Simulation summary

formula & symmetry & system & functional & remark & compression modulus [GPa] & lab value \\
\hline
NbW2 & Fmmm & - & CHGNet 0.3.0 (machine-learned potential) & - & 286 & - \\
face-centered cubic Ti & - & - & rev-vdW-DF2 & - & 113 & Ti (P63/mmc): bulk modulus 105.1 GPa (isothermal) \\
ScBi2TiO6 & R3, #146 & - & SevenNet-l3i5 (machine-learned potential) & - & 54 & - \\
Sn2Ge5C & P3m1 & - & DFT (PBE) & - & 58 & - \\
HfMoPt8 & P-1 & - & PET-MAD-S 1.6 (machine-learned potential) & - & 212 & - \\
HfMoN2 & P-3m1, #164 & - & PET-MAD-S 1.6 (machine-learned potential) & - & 265 & - \\
TiHfSi4 & F222 & - & PET-OMAD-S (machine-learned potential) & - & 134 & - \\
ordered GaP0.25Sb0.75 & Pmm2, #25 & same cell size and shape as In4PSb3 & PET-OMAD-S (machine-learned potential) & - & 19 & - \\
Au & Fm-3m & - & DFT (PBEsol) & doubtful & 177 & bulk modulus 173 GPa \\
ZrSnSe4 & P-3m1, #164 & - & PBE+D3(BJ) & - & 35 & - \\
Ga2InSbAs2 & P3m1, #156 & - & DFT (PBEsol) & - & 55 & - \\
MgGeN2 & R-3m, #166 & - & DFT (PBEsol) & - & 200 & - \\
MgTe & Fm-3m, #225 & - & r2SCAN meta-GGA & - & 51 & - \\
PdPt2Ni & Pmmm, #47 & - & SevenNet-l3i5 (machine-learned potential) & - & 222 & - \\
W2IrPt & Pmm2, #25 & - & MACE-MPA-0 (machine-learned potential) & - & 349 & - \\
LiCrRu2 & Fm-3m, #225 & - & r2SCAN meta-GGA & - & 225 & - \\